Computed values

* monoclinic NiMnSc₂O₆ (space group P2₁/c): r2SCAN+U mean free path at which the normalized cumulative κ_ph reaches 0.5 at 300 K in r²SCAN+U BTE calculations 20.4 nm, four-phonon scattering fraction for heat-carrying modes at 300 K from the Boltzmann transport equation with r2SCAN+U 13.8 %
* tetragonal HfVSi (space group P4/nmm): r2SCAN, for the best-conducting or the mean polarisation (remark: above a zero of ε1 at 0.88 eV that is too damped to count) E_pl of the lowest plasmon mode (best-conducting or average polarization) 18.54 eV
* NaHf3N4 (space group P63/mmc): DFT-PBEsol ΔH_f -1.60 eV per atom
* orthorhombic NGO: r2SCANh ε_inf 4.27, wavenumber of the lowest optical phonon at the Γ point 96 cm⁻¹, highest Γ-point phonon frequency including LO–TO splitting 712 cm⁻¹ [observed: electronic permittivity = 4.04 (along a, polarized infrared reflectance)]
* triclinic K₃BiO₄ (space group P1̄): G0W0@r2SCAN, before the exciton calculated G₀W₀ quasiparticle gap (excitonic effects neglected) 3.73 eV
* tetragonal AgZn₂InPo₄ (space group I4̄2m): Boltzmann equation in r2SCAN proportion of κ_L due to wave-like phonon tunnelling at 300 K (Boltzmann equation, r2SCAN) 2.97 %, r2SCAN BTE mode-averaged phonon linewidth normalized by frequency at 300 K 2.24 %
* Al2GeSe (space group P-4m2): G0W0@r2SCAN, with spin-orbit coupling where it matters, at 300 K p-type DOS effective mass m_d* at the G₀W₀ level 0.67 mₑ
* Ti4CoBi2 (space group I4/mcm): r2SCAN, from the optical spectrum conduction-electron plasma energy 1.36 eV
* trigonal Pd₂Ga₃ (space group P3̄m1), spin-paired calculation: DFT (r2SCAN) ρ_calc 8.63 g/cm^3, cohesive energy per atom 3.88 eV per atom, D(E_F) 0.28 per eV per atom
* orthorhombic SrNi₅As₃ (space group Cmcm): DFT (r2SCAN) atomic volume 14.9 Å³/atom
* (201)-oriented orthorhombic Sc₄Sb₃S surface (space group Cmmm): DFT-PBEsol γ_surf 0.54 J/m^2
* orthorhombic Cs₂WSe₄ (space group Pnma): r2SCAN+rVV10 ρ_calc 5.03 g/cm^3, formation energy with respect to competing phases -96 meV atom⁻¹, cohesive energy per atom 4.01 eV per atom